Within PBE, rutile SnO2 (space group P42/mnm) (+1% biaxial strain in the (001) plane) is found to have a lowest zone-center optical phonon frequency (negative if imaginary) of 117.3 cm^-1.
Within WC, WZ AlAs is found to have a calculated minimum direct energy gap of 1.719 eV. In experiments on AlAs (zincblende, F-43m), the smallest direct gap is 2.95 eV (300 K).
Within PBE+D4, Se (space group P3_121) is found to have a C33 of 100.6 GPa, a C44 of 40.57 GPa, a Poisson's ratio (Voigt–Reuss–Hill average) of 0.212, a polycrystalline P-wave velocity of 3.282 km/s, a polycrystalline transverse sound velocity of 1.983 km/s and a Θ_D (elastic) of 225.4 K. When it is measured, the C33 is 76.1 GPa (trigonal, single crystal, 298 K), the C44 is 14.9 GPa (hexagonal, single crystal, 300 K), the Poisson's ratio is 0.27, the longitudinal speed of sound is 3350 m/s (293 K) and the Debye temperature is 150 K (hexagonal). When Se (amorphous) is measured, the transverse speed of sound is 0.96 km/s (290 K).
Within PBEsol, MnFe2PdB2 (space group Cmm2) (+1% biaxial strain in the (100) plane) is found to have a magnetization M of 0.83 μ_B/atom.
Within PBEsol, CdGeNBi (space group P3m1) is found to have an enthalpy of formation of 0.37 eV/atom.
A sheet of InS (-1% biaxial strain in its plane) was studied in rSCAN, where its conduction-band effective mass equals 0.37 m₀.
Within HSE06, Hf2SSe3 (space group P3m1) is found to have a calculated band gap of 0.97 eV. In the lab, Hf2SSe3 (alloy, P-3m1) shows a band gap of 1.35 eV (300 K, optical absorption edge).
Within LDA, AuCu3Sn4 (space group P-3m1) is found to have a density of states N(E) averaged over approximately E_F ± 0.2 eV of 0.352 states/eV per atom.
FeLa2BiO6 (space group R-3) was studied in MACE-MPA-0 (machine-learned potential), where its mean atomic volume equals 14.9 Å^3/atom.
Within PET-OMAD-S (machine-learned potential), chalcopyrite GaCuSe2 is found to have a lowest zone-center optical phonon frequency (negative if imaginary) of 59.93 cm^-1.
Within PBE, HfZrH2 (space group Pmm2) (in the unit cell of ZrTiH2) is found to have a calculated band gap of 0.00 eV.
Bi2Sb2S3Te3 (space group Cm) was studied in PET-OMat-S+D3(BJ) (machine-learned potential), where its enthalpy of formation equals -0.27 eV/atom.